Computed values

HISS+SOC predicts that the (010) surface of BaTiO3 (space group C2/c) (10.8 Å film) has an IP of 7.15 eV. mTASK predicts that a neutral Mg interstitial in Mg3MnN3 (space group P-3) (42-atom cell) has a total spin moment per cell of 0.000 μB and a maximum spin magnetic moment on a single atom of 2.559 μB. SevenNet-l3i5 (machine-learned potential) gives La3Pt2CuIn3 (space group P-62m) a volume per atom of 24.2 Å^3/atom. r2SCAN0 predicts that cubic Hf3N4 (space group I-43d) has a calculated widest gap in the density of states around E_F of 2.961 eV and a calculated energy gap between occupied and unoccupied states of 2.961 eV. Experiment gives Hf3N4 (I-43d) a band gap of 1.8 eV (at an unstated temperature, by x-ray absorption and emission). PBEsol predicts that MoPd3 (space group I4/mmm) has an average DOS within approximately ±0.2 eV of the Fermi level of 0.766 states/eV per atom and an average band velocity magnitude at E_F of 3.748 10⁵ m/s. PBEsol predicts that CdZn4Se2Te3 (space group R3m) has a volume per atom of 26.8 Å^3/atom. HSE06 predicts that Ca3WO6 (space group R-3) has a ρ_calc of 4.755 g/cm3, an average nearest-neighbor distance ⟨d_NN⟩ of 2.039 Å, an a-axis length of 9.375 Å, a unit-cell parameter c of 11.01 Å and an average distance from W to its 6 nearest neighbors of 1.926 Å. HSE06 predicts that a Hf-for-W substitution (site 1 of 2) in W3Mo3Al2 (space group Pmm2) (1 out of 12) has a substitution energy of -0.04 eV. PET-OMat-S (machine-learned potential) predicts that neutral Al on the In site (site 4 of 4) in In2AlPSb2 (space group P3m1) (48-atom cell, μ_i = μ_i(pure element)) has a defect formation energy of -0.40 eV. HISS gives the (100) surface of Rb2PtAs2 (space group Cmcm) (13.2 Å film) a conduction band minimum below the vacuum level of 1.82 eV. r2SCAN+rVV10 predicts that the (10-10) face of SrNiCu2 (space group R-3m) (7.1 Å slab) has a vacuum work function of 3.61 eV. PET-OMAD-S (machine-learned potential) gives the (110) face of ZrNbRu2 (space group Fm-3m) (4.5 Å slab) a surface energy σ of 1.82 J/m². PBEsol gives a neutral missing O atom (site 2 of 2) in NiCr2TiO6 (space group R3) (40-atom cell, μ_i = μ_i(pure element)) (remark: doubtful: the run may have ended in a false, metastable or unconverged electronic or spin state) a defect formation energy of 4.76 eV. LDA predicts that a freestanding sheet of Ni2AsSe2 (space group P6_3/mmc) (2-layer slab) has an average DOS within approximately ±0.2 eV of the Fermi level of 0.574 states/eV per atom. PET-OMat-S (machine-learned potential) gives TiGaAl (space group I4_1/amd) a shear modulus (VRH average) of 69.40 GPa, a Young's modulus E in the Hill approximation of 169.9 GPa, an elastic tensor component C11 of 179.2 GPa, an elastic tensor component C12 of 62.57 GPa, an elastic tensor component C13 of 62.15 GPa and an elastic tensor component C33 of 190.9 GPa. r2SCAN gives Ca2Hf3O8 (space group C2/m) a volume per atom of 14.0 Å^3/atom.